Computed values

Q: What does DD-RSH-CAM give for ordered Sn<sub>0.5</sub>Ge<sub>0.5</sub>O (space group Pc) ((010)-plane biaxial strain: +0.5%)?
A: The computed VBM–CBM gap is 2.72 eV.

Task: estimate the r²SCAN+rVV10 result for TaCo (space group P4/nmm).
Answer: computed VBM–CBM gap 0.00 eV

Q: What does WC give for Sc<sub>4</sub>SnTe<sub>3</sub> (space group Pm-3m) (using the Sc<sub>4</sub>GeTe<sub>3</sub> cell parameters)?
A: The computed VBM–CBM gap is 0.00 eV.

Q: What does r²SCAN give for Li<sub>2</sub>CdSiSe<sub>3</sub>Te (space group Cm)?
A: The computed VBM–CBM gap is 1.86 eV.

Task: estimate the revPBE0 result for C3H3N7O3 (space group P-1).
Answer: computed VBM–CBM gap 5.11 eV

Q: What does B1WC give for C<sub>14</sub>H<sub>16</sub>Cl<sub>2</sub>N<sub>2</sub>O<sub>6</sub> (space group P-1) (pressurized to 2 GPa)?
A: The computed VBM–CBM gap is 2.50 eV.

Q: What does GGA-PBEsol give for TaCo<sub>5</sub>Al<sub>4</sub> (space group P4/mmm) (pressurized to 3 GPa)?
A: The computed VBM–CBM gap is 0.00 eV.

Q: What does SOGGA give for Na<sub>2</sub>TaBiO<sub>6</sub> (space group R3)?
A: The computed VBM–CBM gap is 1.26 eV.

Task: estimate the DD-PBE0 result for GaBr<sub>2</sub> (space group C2/m) (pressurized to 3 GPa).
Answer: computed VBM–CBM gap 3.76 eV

Q: What does GGA-PBEsol give for ordered SrSn<sub>0.75</sub>Si<sub>0.25</sub> (space group Pmm2) (+3% [001] uniaxial strain, lateral dimensions fixed)?
A: The computed VBM–CBM gap is 0.00 eV.

Q: What does HISS give for NpAlGa (space group P6/mmm) (P6/mmm order with 40% unlike pairs)?
A: The computed VBM–CBM gap is 0.00 eV.

Q: What does HSE give for Pd<sub>5</sub>Ag (space group C2/m) (+2% (001) biaxial strain, out-of-plane dimension fixed)?
A: The computed VBM–CBM gap is 0.00 eV.

Task: estimate the r²SCANh result for GaS (space group R-3m) (pressurized to 4 GPa).
Answer: computed VBM–CBM gap 2.09 eV
As measured, GaS (3-layer polytype, R-3m) has a band gap of 2.55 eV (film, room-temperature photoluminescence).

Q: What does r²SCAN give for PtCoSi4 (space group R-3m)?
A: The computed VBM–CBM gap is 0.00 eV.

Q: What does HSE give for InGa<sub>6</sub>As<sub>7</sub> (space group R3m) ((0001)-plane biaxial strain: -2.4%)?
A: The computed VBM–CBM gap is 1.01 eV.

Q: What does MGGAC give for RbAuF6 (space group R-3m)?
A: The computed VBM–CBM gap is 3.19 eV.